| compound | symmetry | case | method | remark | result | expt. |
|---|---|---|---|---|---|---|
| Rh3Nb | Pm-3m, No. 221 | -1% equibiaxial strain in (111) | HISS | - | electronic density of states near the Fermi level (within about 0.2 eV) 0.312 states/eV per atom; mean magnitude of the group velocity on the Fermi surface 7.510 10⁵ m/s; strain energy 6.071 meV atom⁻¹; half-trace of the in-plane stress tensor (compression negative) -7.111 GPa | - |
| InGa2BSb3P | Cm | +2% biaxial strain in the (010) plane | r²SCAN | - | lattice parameter along the a axis 14.16 Å; lattice parameter b 4.049 Å; unit-cell edge length c 7.338 Å; theoretical density 5.294 g/cm^3; average distance from each atom to its closest neighbor 2.383 Å; shortest In nearest-neighbour distance 2.570 Å | - |
| PtKRbF6 | P312, No. 149 | - | SevenNet-0 (machine-learned potential) | - | V/N 21.3 Å^3/atom | - |
| Ag2CaS2 | I41/amd, No. 141 | - | PET-OMAD-S (machine-learned potential) | - | V/N 20.6 Å^3/atom | - |
| ZrLa2CaO6 | R3, No. 146 | lattice parameters set to SrLa2ZrO6 values | DD-RSH-CAM | - | computed lowest direct bandgap 7.329 eV | - |
| ZnAg2SiS4 | Pc, No. 7 | - | GGA-PBEsol | - | V/N 20.2 Å^3/atom | - |
| alpha-IrV | - | - | SevenNet-l3i5 (machine-learned potential) | doubtful: it relaxed to a cell whose proportions differ from the given one's by over 8%; without LO-TO splitting | maximum zone-center phonon frequency (no LO-TO splitting) 268 cm^-1 | - |
| AlGaScN3 | P3m1, No. 156 | uniaxial strain ∥ [1-100]: -1% | r²SCAN | - | mean strain normal to the load axis 0.231 % | - |
| NaSbTe2 | R-3m | - | GGA-PBEsol | - | computed lowest direct bandgap 1.043 eV | NaSbTe2 (alloy, Fm-3m): band gap = 0.47 eV |
| chalcopyrite MgSiAs2 | - | - | GGA-PBEsol | - | Voigt–Reuss–Hill shear modulus 27.00 GPa; Hill-averaged Young's modulus 70.82 GPa; stiffness matrix element C11 99.44 GPa; stiffness matrix element C12 45.91 GPa; stiffness matrix element C13 53.21 GPa; stiffness matrix element C33 68.04 GPa | - |
| MgHgZn2S4 | R3m | +1.2% biaxial strain in the (0001) plane | HSE | - | lattice parameter along the a axis 4.006 Å; unit-cell edge length c 38.71 Å; theoretical density 4.481 g/cm^3; average distance from each atom to its closest neighbor 2.398 Å; shortest Mg nearest-neighbour distance 2.447 Å; d_max from Mg to its first coordination shell 2.453 Å | - |
| Zr4CN3 | I4/mmm, No. 139 | - | r2SCAN+rVV10+SOC | - | electronic density of states near the Fermi level (within about 0.2 eV) 0.274 states/eV per atom | - |
| Zn3LaMg2 | P6/mmm, No. 191 | - | MS2 | doubtful: it includes the strain energy of another functional's geometry | ΔHf -0.19 eV per atom | - |
| PbCa3Se4 | Pmmm, No. 47 | - | PET-OMat-S (machine-learned potential) | - | ΔHf -1.65 eV per atom | - |
| SnPd2La | R-3m, No. 166 | - | HSE | - | ΔHf -1.01 eV per atom | - |
| CoFe2 | I4/mmm, No. 139 | at 8 gigapascals | HSE | - | V/N 11.4 Å^3/atom | - |